DFT results

With r²SCAN, we obtain for Pd6AgAu3In2 [Cm] a heat of formation of -0.37 eV/atom.
Calculations on OsAs₄ [C222₁] with HSE06 yield a theoretical band gap E_g of 1.05 eV.
Calculations on ZrLiSe₂ [P-3m1] with HSEsol yield a theoretical band gap E_g of 0.00 eV.
Calculations on Sc₄AsP₂Te [Cmmm] with PBEsol yield a wavenumber of the lowest-lying optical phonon at the Brillouin zone centre (negative if imaginary) of 106.0 1/cm.
Calculations on Bi₂Fe [I4/mcm] with HISS (remark: doubtful; without LO-TO splitting) yield a maximum zone-center phonon frequency (no LO-TO splitting) of 135 1/cm.
Calculations on Al₃InN₄ [P3m1] (under 8 GPa pressure) with r²SCAN (remark: without LO-TO splitting) yield a maximum zone-center phonon frequency (no LO-TO splitting) of 873 1/cm.
With MACE-MPA-0 (machine-learned potential), we obtain for GaInB₂As₃Sb [Cm] an average volume per atom of 20.6 Å^3/atom.
Calculations on rock-salt TaC [Fm-3m] (-1.5% uniaxial strain along [111]) with HSE06 (remark: without LO-TO splitting) yield a maximum zone-center phonon frequency (no LO-TO splitting) of 584 1/cm.
With MACE-MPA-0 (machine-learned potential), we obtain for PdAgP [F-43m] an average volume per atom of 17.2 Å^3/atom.
With PBEsol, we obtain for potassium hexafluorotantalate (KTaF₆) [R-3m] a heat of formation of -3.26 eV/atom.
Calculations on Zr₂TaSi₃C₆ [P3m1] with PBEsol (remark: without LO-TO splitting) yield a maximum zone-center phonon frequency (no LO-TO splitting) of 771 1/cm.
With AM05, we obtain for In₄AgNi [P4/mmm] (under 1.5 GPa pressure) an electronic density of states near the Fermi level (within about 0.2 eV) of 0.366 states/eV per atom.
With r²SCAN, we obtain for Ru₂ZrSi₂ [I4/mmm] (same cell size and shape as ZrNi₂Si₂) an electron-phonon resistivity at 300 K of 14.2 μΩ·cm.
With HSE06, we obtain for Al₄HgAs₄Se [R3m] an average volume per atom of 24.0 Å^3/atom.
Calculations on aluminum oxide (Al₂O₃) [R3m] (-1.2% equibiaxial strain in (10-10)) with rigid-ion Morse (force field) yield an average volume per atom of 8.7 Å^3/atom. In experiments on unstrained Al2O3 (R-3c), the volume is 8.53 Å³/atom (diffraction).
With r²SCAN, we obtain for Sn₃Ni₂Cu₄Sb₃ [R32] (ε_biax = +3% in the (11-20) plane, all other strains zero) an electronic density of states near the Fermi level (within about 0.4 eV) of 0.414 states/eV per atom, an E(ε) − E(0) of 20.96 meV atom⁻¹ and a mean in-plane stress σ_∥ (positive = tensile) of 5.608 GPa.
Calculations on CrTi₅ [P4/mmm] with PET-OMat-S (machine-learned potential) yield a heat of formation of 0.06 eV/atom.
With PET-MAD-S 1.6 (machine-learned potential), we obtain for AgBa₂As [R-3m] a wavenumber of the lowest-lying optical phonon at the Brillouin zone centre (negative if imaginary) of 61.06 1/cm.
Calculations on Zn₃Te₂Cl₂ [I2₁3] with r²SCAN (remark: without LO-TO splitting) yield a maximum zone-center phonon frequency (no LO-TO splitting) of 244 1/cm.
Calculations on CuNi₄Sc [F-43m] (under 2 GPa pressure) with r2SCAN+rVV10 yield an average volume per atom of 12.0 Å^3/atom.
Calculations on In₂ZnLi₂Se₄S [Cm] with HSE06 yield a theoretical band gap E_g of 2.48 eV.
Calculations on Al₂Ga₂Te₃Se₃ [Cm] with vdW-DF-C09 yield an electron effective mass m* of 0.33 m₀.
With r²SCAN, we obtain for HgCs₂GeSe₄ [I-42m] (-3.6% [110] uniaxial strain, lateral dimensions fixed) an E(ε) − E(0) of 4.022 meV atom⁻¹ and an axial stress under uniaxial loading (tensile positive) of -1.119 GPa.
Calculations on Al₂Pd [P-62m] with AM05 yield an average volume per atom of 14.9 Å^3/atom.